DFT results

KMnO₄ (permanganate of potash) (Pnma) by r²SCAN+U+rVV10 => average volume per atom 15 Å3/atom [measured: volume 16.20 Å³/atom (diffraction)]
FeCo₃C₂ (Pm) by r2SCAN meta-GGA => average volume per atom 9 Å3/atom
V₅ReSi₂ (P-4m2) by r2SCAN meta-GGA => average volume per atom 13 Å3/atom
Na₂MoO₄ (disodium molybdate) (R-3) by r2SCAN meta-GGA => average volume per atom 18 Å3/atom [measured: Na2MoO4 (Fd-3m): volume 13.50 Å³/atom (298 K, diffraction)]
KHf₂₀Ta₆C₂₄Se₄ (Pm) by r2SCAN meta-GGA => average volume per atom 14 Å3/atom
Ca3LaFe8As8 (P4/mmm) by r2SCAN meta-GGA => average volume per atom 19 Å3/atom
SrMg₂N₂ (Pnma) by HSE06 hybrid DFT => average volume per atom 14 Å3/atom
Ba₂RhPd (Cm) by r2SCAN meta-GGA => average volume per atom 30 Å3/atom
Ge₃Te₂O₁₂ (P2₁3) by HSE06 hybrid DFT => average volume per atom 15 Å3/atom
TaSe3 (P21/m) by rev-vdW-DF2 => average volume per atom 21 Å3/atom
Sr₂₃CePoTe₇O₄₈ (P-1) by r²SCANh => average volume per atom 15 Å3/atom
LiScO₂ (lithium scandium oxide) (R-3m) by r2SCAN meta-GGA => average volume per atom 10 Å3/atom